{"compound": "SnO", "system": "2D sheet, uniaxial strain εxx = +2.4%, x ∥ shortest lattice vector", "method": "r2SCAN", "computed smallest direct gap [eV]": 3.635}
{"compound": "Zn2PbSn", "space_group": "Pm, no. 6", "system": "ε_biax = -2% in the (001) plane", "method": "MACE-MPA-0 (machine-learned potential)", "remark": "doubtful", "energy relative to the unstrained cell [meV/atom]": 2.531, "mean in-plane stress, positive in tension [GPa]": -0.916}
{"compound": "VReS2Te2", "space_group": "P-6m2, no. 187", "method": "PET-OMat-S (machine-learned potential)", "remark": "doubtful: it includes the strain energy of another functional's geometry", "formation energy [eV/atom]": -0.30}
{"compound": "ordered Ga0.25Al0.75As", "space_group": "P-4m2, no. 115", "method": "GFN1-xTB (tight binding)", "volume [Å³/atom]": 22.2}
{"compound": "MnNiF4", "space_group": "Cmmm, no. 65", "system": "ε_biax = +0.75% in the (100) plane", "method": "PBEsol", "lattice constant a [Å]": 6.644, "lattice constant b [Å]": 6.773, "lattice constant c [Å]": 3.170, "density [g/cm³]": 4.415, "mean distance to the nearest neighbour [Å]": 2.026, "shortest distance from Ni to its first shell of neighbours [Å]": 2.014}
{"compound": "calcite-type CdCO3", "method": "PBEsol", "computed smallest direct gap [eV]": 3.655}
{"compound": "Ba2InVO6", "space_group": "P4/mmm", "method": "WC", "remark": "doubtful: it includes the strain energy of another functional's geometry", "formation energy [eV/atom]": -2.52}
{"compound": "Pb3HgS4", "space_group": "R-3m, no. 166", "system": "using the Pb3HgSe4 cell parameters", "method": "PBE", "computed band gap [eV]": 0.74}
{"compound": "InLuO3", "space_group": "R32", "system": "on the lattice of GaLuO3", "method": "PBE", "electron effective mass [m_e]": 0.31}
{"compound": "Au4C3", "space_group": "R-3m, no. 166", "method": "PBEsol", "formation energy [eV/atom]": 1.63}
{"compound": "AlBiO4", "space_group": "I-4, no. 82", "method": "HSE06@PBE", "computed band gap [eV]": 3.24}
{"compound": "GeSiP2", "space_group": "Cm", "system": "+3% biaxial strain in the (010) plane", "method": "WC", "computed band gap [eV]": 0.00}
{"compound": "CoAg2Cu", "space_group": "Pmm2", "system": "at 9 GPa", "method": "PBEsol", "lattice constant a [Å]": 2.618, "lattice constant b [Å]": 4.360, "lattice constant c [Å]": 4.630, "density [g/cm³]": 10.63, "mean distance to the nearest neighbour [Å]": 2.584, "shortest distance from Co to its first shell of neighbours [Å]": 2.589}
{"compound": "K4MnPtF12", "space_group": "R-3m, no. 166", "method": "PBE", "formation energy [eV/atom]": -2.43}
{"compound": "MgZn6O7", "space_group": "C2/m", "system": "+2.4% uniaxial strain along [010], other dimensions held", "method": "r2SCAN", "computed band gap [eV]": 1.79}
{"compound": "tetragonal BaTiO3", "space_group": "P4mm", "method": "PBEsol", "density [g/cm³]": 6.102, "mean distance to the nearest neighbour [Å]": 2.083, "lattice constant a [Å]": 3.957, "lattice constant c [Å]": 4.053, "mean distance from the Ba site to its 8 nearest neighbours [Å]": 2.789, "experiment": "density 6.02 g/cm³ (300 K), a = 3.994, c = 4.038 Å (tetragonal perovskite, 298 K)"}
{"compound": "MoB2", "space_group": "P63/mmc, no. 194", "system": "under 8 GPa", "method": "rev-vdW-DF2", "density of states within about 0.4 eV of the Fermi level [states/eV per atom]": 0.274}
{"compound": "HfTiTaN3", "space_group": "P3m1", "method": "PET-OMAD-S (machine-learned potential)", "volume [Å³/atom]": 10.4}
{"compound": "LiAg3Rh2O6", "space_group": "C2/m", "method": "MACE-MPA-0 (machine-learned potential)", "remark": "without LO-TO splitting", "highest zone-center phonon [cm-1]": 525}
{"compound": "FeCoSi", "space_group": "P-3m1", "system": "-1.2% biaxial strain in the (0001) plane", "method": "PBE", "volume [Å³/atom]": 10.8}
{"compound": "wurtzite AlN", "space_group": "P63mc", "system": "+1.5% shear strain between [0001] and [1-100]", "method": "PBEsol", "lowest optical phonon at the zone centre (negative if imaginary) [cm⁻¹]": 235.4, "mean electronic relative permittivity": 4.565, "long-wavelength refractive index (mean over directions)": 2.136, "experiment": "unstrained AlN (P63mc): electronic permittivity 4.6; unstrained AlN (wurtzite, P63mc): refractive index 2.2 (300 K)"}
{"compound": "AgTaO3", "space_group": "R-3c, no. 167", "method": "LAK", "formation energy [eV/atom]": -2.39}
{"compound": "zincblende ZnO", "method": "LDA", "remark": "without LO-TO splitting", "highest zone-center phonon [cm-1]": 402, "experiment": "ZnO (P63mc): highest zone-centre phonon 552 cm⁻¹ (the silent B1 mode, at 10 K, by inelastic neutron scattering, on a single crystal)"}
{"compound": "HfSiC2", "space_group": "P3m1, no. 156", "method": "PBE", "computed smallest direct gap [eV]": 0.699}